Computed values

| crystal | symmetry | system | measured | functional | remark | result |
|---|---|---|---|---|---|---|
| SnHgS$_{2}$ | No. 164 | - | - | rev-vdW-DF2 | doubtful: the gap is so narrow that the bands may be crossed or inverted | calculated minimum direct band gap 0.564 eV |
| MgY$_{2}$N | No. 194 | $\mathrm{Cd_{Mg}}$ center, 1 in 8 | - | HSE06 hybrid DFT | - | substitution energy E$_{sub}$ -0.40 eV |
| SrReO$_{3}$ | No. 12 | $\mathrm{Nb_{Re}}$ center, 1 in 6 | - | r2SCAN meta-GGA | - | substitution energy E$_{sub}$ -2.18 eV |
| Mg$_{8}$Ga | No. 139 | (001) face, 8.8 Å film | - | HSE06 hybrid DFT | doubtful | DOS near E$_{F}$ (about ±0.2 eV) 0.425 states/eV per atom |
| SnSi$_{5}$C$_{6}$ | No. 25 | neutral $\mathrm{V_{C}}$ center (site 1 of 4), 72-atom cell | - | HSE06 hybrid DFT | - | calculated largest energy gap near the Fermi level 1.061 eV; maximum local spin moment 0.026 μB |
| Al$_{2}$PAs | No. 12 | neutral $\mathrm{V_{As}}$ center, 32-atom cell | - | r2SCAN meta-GGA | - | average outward displacement of the defect's nearest neighbors 0.096 angstrom; largest host-atom relaxation distance 0.122 angstrom |
| Hf2Ni2AlSb | I-42d | - | - | PET-OMat-S (machine-learned potential) | - | compression modulus 127 GPa |
| Ta$_{2}$NiGe | No. 11 | (010) face, 5.4 Å film | - | r2SCAN meta-GGA | - | electron affinity (EA) 4.25 eV |
| rock-salt stannous selenide | No. 225 | (110) face, 12.6 Å film | SnSe (orthorhombic (GeS-type, Pnma)): electron affinity = 4.03 eV ((100) face, photoemission plus optical absorption) | optB88-vdW | - | electron affinity (EA) 4.08 eV |
| Pt$_{4}$Pd$_{3}$Sb | No. 12 | - | - | GGA-PBEsol | - | DOS near E$_{F}$ (about ±0.4 eV) 0.998 states/eV per atom |
| WMo3Se4Te4 | Pmm2 | - | - | HSE06 hybrid DFT | - | calculated largest energy gap near the Fermi level 1.213 eV; calculated electronic gap between occupied and empty levels 1.213 eV |
| Fe$_{3}$Co$_{4}$ | No. 139 | - | - | MACE-MPA-0 (machine-learned potential) | - | VRH shear modulus G 97.52 GPa; Young's modulus (Voigt–Reuss–Hill average) 252.8 GPa; elastic stiffness constant C$_{11}$ 286.9 GPa; elastic stiffness constant C$_{12}$ 168.2 GPa; elastic stiffness constant C$_{13}$ 168.8 GPa; elastic stiffness constant C$_{33}$ 272.7 GPa |